First-principles data

DFT (PBEsol) run on FeCo3 (#47), -2% [010] uniaxial strain finished: lattice parameter a = 2.490 Å, b-axis length = 3.405 Å, lattice constant c = 4.973 Å, density ρ = 9.164 g/cc, mean nearest-neighbor separation = 2.442 Å, shortest Fe–neighbor distance in the first coordination shell = 2.460 Å
DFT (PBEsol) run on GeSc2Se2Te2 (#119), biaxial ε∥ = +1.6%, (001) plane finished: lattice parameter a = 5.678 Å, lattice constant c = 11.38 Å, density ρ = 5.213 g/cc, mean nearest-neighbor separation = 2.773 Å, shortest Ge–neighbor distance in the first coordination shell = 2.842 Å, first-shell Ge bond distance (max.) = 2.881 Å
DFT (PBE) run on Ir2ZnB2 (I4/mmm), -2.4% biaxial strain in the (001) plane finished: lattice parameter a = 2.917 Å, lattice constant c = 13.10 Å, density ρ = 14.05 g/cc, mean nearest-neighbor separation = 2.218 Å, shortest Ir–neighbor distance in the first coordination shell = 2.147 Å, first-shell Ir bond distance (max.) = 2.147 Å; vs experiment: unstrained Ir2ZnB2 (I4/mmm): a = 2.963, c = 12.621 Å (diffraction)
DFT (r2SCAN) run on Zn3S2Se (#156), biaxial ε∥ = +4.5%, (0001) plane finished: lattice parameter a = 4.048 Å, lattice constant c = 18.50 Å, density ρ = 4.291 g/cc, mean nearest-neighbor separation = 2.374 Å, shortest Se–neighbor distance in the first coordination shell = 2.454 Å, first-shell Se bond distance (max.) = 2.472 Å
DFT (PBEsol) run on AlBN2 (#156), biaxial ε∥ = -2%, (0001) plane finished: lattice parameter a = 2.794 Å, lattice constant c = 4.698 Å, density ρ = 3.440 g/cc, mean nearest-neighbor separation = 1.630 Å, shortest Al–neighbor distance in the first coordination shell = 1.784 Å, first-shell Al bond distance (max.) = 1.889 Å
DFT (PBEsol) run on MgZnSi2O6 (Cm), -1% uniaxial strain along [010] finished: lattice parameter a = 12.80 Å, b-axis length = 2.869 Å, lattice constant c = 5.613 Å, density ρ = 3.956 g/cc, mean nearest-neighbor separation = 1.703 Å, shortest Si–neighbor distance in the first coordination shell = 1.601 Å
DFT (r2SCAN) run on AlSe, sheet finished: lattice parameter a = 3.764 Å, b-axis length = 9.980 Å, mean nearest-neighbor separation = 2.452 Å, vertical distance between the top and bottom atoms = 3.180 Å, shortest Se–neighbor distance in the first coordination shell = 2.452 Å, first-shell Se bond distance (max.) = 2.479 Å
DFT (LDA) run on Cs2In2Br3F3 (R3m), +1.2% biaxial strain in the (0001) plane finished: lattice parameter a = 7.298 Å, lattice constant c = 17.09 Å, density ρ = 5.005 g/cc, mean nearest-neighbor separation = 2.530 Å, shortest In–neighbor distance in the first coordination shell = 2.074 Å, first-shell In bond distance (max.) = 2.605 Å
PBE+D3(BJ) run on trigonal Te (P3121), +1% biaxial strain in the (0001) plane finished: lattice parameter a = 4.353 Å, lattice constant c = 5.929 Å, density ρ = 6.533 g/cc, mean nearest-neighbor separation = 2.912 Å, shortest Te–neighbor distance in the first coordination shell = 2.912 Å, first-shell Te bond distance (max.) = 2.912 Å; vs experiment: unstrained Te (hexagonal (trigonal symmetry), P3121): density 6.24 g/cm³ (298 K); unstrained Te (hexagonal, P3121): a = 4.45, c = 5.92 Å
DFT (PBE) run on SnGeSiN4 (#6), biaxial ε∥ = -0.5%, (100) plane finished: lattice parameter a = 8.067 Å, b-axis length = 3.136 Å, lattice constant c = 8.122 Å, density ρ = 5.013 g/cc, mean nearest-neighbor separation = 1.839 Å, shortest Si–neighbor distance in the first coordination shell = 1.718 Å
DFT (PBE) run on Ti2Co3Al3 (#115), biaxial ε∥ = -1.5%, (001) plane finished: lattice parameter a = 3.638 Å, lattice constant c = 7.941 Å, density ρ = 5.584 g/cc, mean nearest-neighbor separation = 2.574 Å, shortest Ti–neighbor distance in the first coordination shell = 2.573 Å, first-shell Ti bond distance (max.) = 2.748 Å
DFT (r2SCAN) run on Zn3SeTe2 (#156), biaxial ε∥ = -2%, (0001) plane finished: lattice parameter a = 4.130 Å, lattice constant c = 20.98 Å, density ρ = 5.683 g/cc, mean nearest-neighbor separation = 2.537 Å, shortest Te–neighbor distance in the first coordination shell = 2.585 Å, first-shell Te bond distance (max.) = 2.643 Å